DFT results

Task: estimate the PET-OMat-S (machine-learned potential) result for Sc3P2Bi [P63/mmc, hexagonal].
Answer: G_VRH 43.09 GPa, Hill-averaged Young's modulus 109.2 GPa, elastic stiffness constant C11 123.6 GPa, elastic stiffness constant C12 62.15 GPa, elastic stiffness constant C13 46.06 GPa and elastic stiffness constant C33 146.5 GPa

Task: estimate the HSE06 result for intermetallic CaRh3Sn2 [P6/mmm, hexagonal] (remark: doubtful).
Answer: density of electronic states g(E) within roughly 0.2 eV on either side of the Fermi level 0.357 states/eV per atom

Task: estimate the PBEsol result for intermetallic CoAuAgSn2 [P3m1, trigonal] (antiferromagnetic order between adjacent (10-11) planes).
Answer: density of electronic states g(E) within roughly 0.4 eV on either side of the Fermi level 0.457 states/eV per atom, highest spin magnetic moment among all atomic sites 0.002 μ_B and energy relative to the ferromagnetically initialized state 4.45 meV per Co atom

Q: What does WC give for TaMoCo4Al2 [P4/mmm]?
A: The density of electronic states g(E) within roughly 0.2 eV on either side of the Fermi level is 0.774 states/eV per atom, the spin polarisation in the vicinity of the Fermi level is -18.47 % and the highest spin magnetic moment among all atomic sites is 0.958 μ_B.

Task: estimate the HISS result for MoCo3Si4 [R3].
Answer: density of electronic states g(E) within roughly 0.2 eV on either side of the Fermi level 0.210 states/eV per atom

Q: What does PBEsol give for PbMgYTaO6 [F-43m, cubic]?
A: The E_form is -2.57 eV per atom.

Task: estimate the r2SCAN result for intermetallic MgCu2Ga [I-4m2, tetragonal].
Answer: E_form -0.08 eV per atom

Task: estimate the PBEsol result for PuGe2 [C2/c] (+0.75% uniaxial strain along [001]) (remark: doubtful: the cells may differ in a second way, such as a distortion that only some of them made, so their differences needn't come from the stated change).
Answer: volume 20.5 Å³ per atom
As measured, unstrained PuGe2 (I41/amd) has a volume of 19.36 Å³/atom (diffraction).

Task: estimate the PBEsol result for Zr2V2C3 (zirconium vanadium carbide) [R3m, rhombohedral] (lattice fixed to that of Ta2V2C3).
Answer: density of electronic states g(E) within roughly 0.2 eV on either side of the Fermi level 0.470 states/eV per atom

Q: What does HSE06 give for intermetallic Co2Ag2Ir3 [Cm, monoclinic] (ε_biax = -1.6% in the (001) plane) (remark: doubtful: the cell isn't fully relaxed)?
A: The calculated energy gap is 0.00 eV.

Task: estimate the MACE-MPA-0 (machine-learned potential) result for CaBiSbB2O7 [R3, rhombohedral].
Answer: G_VRH 17.61 GPa, Hill-averaged Young's modulus 49.64 GPa, elastic stiffness constant C11 120.9 GPa, elastic stiffness constant C12 105.7 GPa, elastic stiffness constant C13 58.64 GPa and elastic stiffness constant C33 136.8 GPa

Task: estimate the rev-vdW-DF2 result for ZnS2C2Te6F6 [R-3, rhombohedral].
Answer: density of electronic states g(E) within roughly 0.4 eV on either side of the Fermi level 0.269 states/eV per atom

Q: What does TPSSh give for C42H24N16O2 [P-1, triclinic]?
A: The calculated smallest direct gap is 0.209 eV.

Task: estimate the HSE06 result for CoCuP [F-43m] (remark: doubtful: it includes the strain energy of another functional's geometry).
Answer: E_form 0.06 eV per atom

Task: estimate the r2SCAN result for BeCdGe2As4 [I-42m, tetragonal].
Answer: ρ 5.255 g/cm3, mean nearest-neighbor separation 2.348 Å, a 5.651 Å, c 11.21 Å and mean bond length between the Cd site and its 4 nearest neighbours 2.583 Å

Task: estimate the LDA result for intermetallic Ni3AuIn2 [P6/mmm, hexagonal].
Answer: volume 15.8 Å³ per atom

Task: estimate the r2SCAN result for TaB [Cmcm] (+1% biaxial strain in the (001) plane, other dimensions held).
Answer: mean nearest-neighbor separation 2.150 Å, minimum first-shell distance around Ta 2.410 Å and distance from tantalum to the furthest atom in its first coordination sphere 2.595 Å

Q: What does PBEsol give for intermetallic TiMnPd6 [P4/mmm, tetragonal] (at 10 gigapascals)?
A: The volume is 13.7 Å³ per atom.

Q: What does HSE06 give for intermetallic NbWCr2 [Fm-3m, cubic]?
A: The density of electronic states g(E) within roughly 0.2 eV on either side of the Fermi level is 0.565 states/eV per atom and the Fermi-surface average of v_F is 5.521 10⁵ m/s.

Q: What does HSE06+BSE give for tetragonal strontium molybdate?
A: The electron–hole binding energy of the lowest direct excitonic state is 1.689 eV, the lowest dipole-allowed exciton energy is 3.871 eV and the n_BSE(589 nm) is 2.057.
In experiments on it, the refractive index is 1.91 (at 589 nm).

Q: What does WC give for Hg3Pb2S2Te3 [Cm, monoclinic]?
A: The directionally averaged hole effective mass (harmonic mean) is 0.406 m₀.

Q: What does SevenNet-l3i5 (machine-learned potential) give for PdSiTe [Pca21, orthorhombic]?
A: The volume is 20.6 Å³ per atom.

Task: estimate the r2SCAN result for zinc tin arsenide (ZnSnAs2) [Cm, monoclinic].
Answer: ρ 5.476 g/cm3, mean nearest-neighbor separation 2.509 Å, a 7.193 Å, b-axis lattice constant 4.152 Å, c 7.192 Å and conventional unit-cell parameter β 109.5 degrees
As measured, ZnSnAs2 (chalcopyrite, I-42d) has a density of 5.53 g/cm³ (pycnometric).

Task: estimate the r2SCAN result for ZnIn2SnN4 (zinc indium tin nitride) [Pm, monoclinic].
Answer: calculated energy gap 0.00 eV

Q: What does r2SCAN give for MgCr2Cl6 [C2/m] (remark: doubtful: it includes the strain energy of another functional's geometry)?
A: The E_form is -1.63 eV per atom.

Task: estimate the rVV10 result for C6N6S3 [P21].
Answer: directionally averaged hole effective mass (harmonic mean) 3.269 m₀

Q: What does r2SCAN give for Co3Ge (cobalt germanide) [P63/mmc, hexagonal]?
A: The volume is 11.3 Å³ per atom.

Q: What does PBEsol give for Rb2LiAlH6 (rubidium lithium aluminum hydride) [Fm-3m, cubic]?
A: The calculated energy gap is 2.18 eV.

Task: estimate the PBEsol result for BeZn3S3Se [P3m1, trigonal].
Answer: average electron effective mass 0.19 m₀

Task: estimate the PBEsol result for Sn2GePb [I-42d] (-0.75% uniaxial strain along [001]).
Answer: density of electronic states g(E) within roughly 0.2 eV on either side of the Fermi level 0.108 states/eV per atom, strain energy 0.259 meV atom⁻¹ and uniaxial stress σ (positive in tension) -0.289 GPa

Q: What does HSE06 give for Pb7SnSe8 [Fm-3m]?
A: The volume is 29.1 Å³ per atom.

Q: What does SCAN+rVV10 give for Pb3GeS2SeTe [I4mm]?
A: The calculated energy gap is 0.39 eV.